First-principles data

NiCo₂Se₄ in Fd3̄m, #227 | PBEsol | crystal density 7.123 g/cm3 | mean NN distance 2.282 angstrom | lattice parameter a 9.720 angstrom | avg. NN distance at the Se site (4 neighbors) 2.323 angstrom
NiSi in Pmmn, #59, +1.2% biaxial strain parallel to (010) | SCAN | density of states within about 0.2 eV of the Fermi energy 0.260 states/eV per atom | avg. Fermi velocity vF 6.144 10⁵ m/s
TiO₂ in P3₂21, #154, +2.4% biaxial strain parallel to (0001) | r²SCAN | elastic strain energy 4.998 meV atom⁻¹ | ⟨σ∥⟩ (tension positive) 1.722 GPa
2H-WS₂ | r2SCAN+rVV10 | volume per atom 18.1 Å3/atom; vs lab value: volume 17.68 Å³/atom (diffraction)
α-Ti in P6₃/mmc, #194 | PBE | volume per atom 17.5 Å3/atom; vs lab value: volume 17.64 Å³/atom (diffraction)
zinc-blende ZnS in F4̄3m, #216, -1.5% biaxial strain parallel to (001) | PBE+D3(BJ) | elastic strain energy 3.040 meV atom⁻¹ | ⟨σ∥⟩ (tension positive) -1.374 GPa
TaV₂C₂Si in P3m1, #156 | PET-OMat-S (machine-learned potential) | bulk modulus 219 GPa
Cd₂SnMgO₄ in Pmm2, #25, -1.6% biaxial strain parallel to (001) | PBE | volume per atom 16.3 Å3/atom
Fe2Co2PtNi in Amm2, -2% biaxial strain in the (001) plane | PBE | lattice parameter a 2.829 angstrom | unit cell dimension b 5.539 angstrom | c lattice constant 18.53 angstrom | crystal density 11.06 g/cm3 | mean NN distance 2.454 angstrom | shortest center-to-vertex distance in the Pt coordination polyhedron 2.650 angstrom
HfNb₃ in P4/mmm, #123 | PBE | density of states within about 0.2 eV of the Fermi energy 1.496 states/eV per atom | avg. Fermi velocity vF 4.136 10⁵ m/s
ordered InSe₀.₇₅S₀.₂₅ in P3m1, #156 | PBE+D3(BJ) (remark: doubtful) | crystal density 5.351 g/cm3 | c lattice constant 16.41 angstrom
BaPbZr₂O₆ in I4mm, #107 | MACE-MPA-0 (machine-learned potential) | lowest zone-center optical phonon frequency (negative if imaginary) -38.52 cm^-1
LiBiO₃ in R3̄c, #167, -2% biaxial strain parallel to (0001) | PBEsol (remark: doubtful) | orientationally averaged effective hole mass (harmonic average) 2.936 mₑ
SnGe₄Pb in P3m1, #156 | rSCAN | density of states within about 0.2 eV of the Fermi energy 0.092 states/eV per atom
CaO | revPBE | calculated E_gap 3.75 eV; vs lab value: band gap 6.9 eV (rocksalt)
SiO₂ in Pna2₁, #33, -1.5% biaxial strain parallel to (001) | PBE | elastic strain energy 1.245 meV atom⁻¹ | ⟨σ∥⟩ (tension positive) -0.778 GPa
SnSi2O6 in C2, -1.5% biaxial strain in the (001) plane | rigid-ion Morse (force field) | elastic strain energy 1.272 meV atom⁻¹ | ⟨σ∥⟩ (tension positive) -0.911 GPa
PdAuAg₂ in Pmm2, #25 | PBEsol | lattice parameter a 2.833 angstrom | unit cell dimension b 4.681 angstrom | c lattice constant 4.860 angstrom | crystal density 13.38 g/cm3 | mean NN distance 2.799 angstrom | shortest center-to-vertex distance in the Au coordination polyhedron 2.809 angstrom
ordered Cd₀.₇₅Zn₀.₂₅Se in Pmc2₁, #26 | PBE+D3 | calculated E_gap 0.73 eV
CuIn₂O₄ in Fd3̄m, #227 | LDA+U (remark: doubtful: a missing or small moment may come from starting with too little spin, or none) | density of states within about 0.4 eV of the Fermi energy 0.609 states/eV per atom
MnNiSSe, sheet | PBEsol (remark: doubtful) | vacuum work function 4.15 eV
WN₂ in P6₃/mmc, #194, +1.2% [0001] uniaxial strain | PBE | elastic strain energy 3.602 meV atom⁻¹ | uniaxial stress (+ tensile, − compressive) 10.10 GPa
ordered PtIn₁.₅Al₀.₅ in Cmmm, #65, -3% biaxial strain parallel to (001) | PBEsol (remark: doubtful) | elastic strain energy 19.40 meV atom⁻¹
ordered Sc₀.₂₅Al₀.₇₅N in Pm3̄m, #221 | PBEsol | Hill-averaged shear modulus GH 195.2 GPa | Hill Young's modulus EH 461.3 GPa | elastic stiffness constant C11 428.6 GPa | elastic stiffness constant C12 148.4 GPa | elastic stiffness constant C44 243.6 GPa